DFT results

PET-MAD-S 1.6 (machine-learned potential) run on gamma-PtBi2 finished: atomic volume = 26.6 A^3/atom; vs measured: PtBi2 (Pa-3): volume 25.09 Å³/atom (diffraction)
EAM (force field) run on WMo6 [Fmmm], -3% biaxial strain in the (010) plane finished: atomic volume = 15.1 A^3/atom
PBEsol run on Mg3PAs [#25], biaxially strained by +1.5% in the (010) plane finished: atomic volume = 23.2 A^3/atom
PBE+D3(BJ) run on AuGaCl4 [C2/m] finished: atomic volume = 23.5 A^3/atom
PET-OMat-S (machine-learned potential) run on HgInO2 [R-3m] finished: atomic volume = 16.6 A^3/atom
PET-MAD-S 1.6 (machine-learned potential) run on SrAlGeH [#156] finished: atomic volume = 19.4 A^3/atom
PET-OMAD-S+D3(BJ) (machine-learned potential) run on YVN2Br2 [#160], under an applied pressure of 1 GPa finished: atomic volume = 16.6 A^3/atom
PBE+U run on Sr4Co2O7 [#64] finished: atomic volume = 14.3 A^3/atom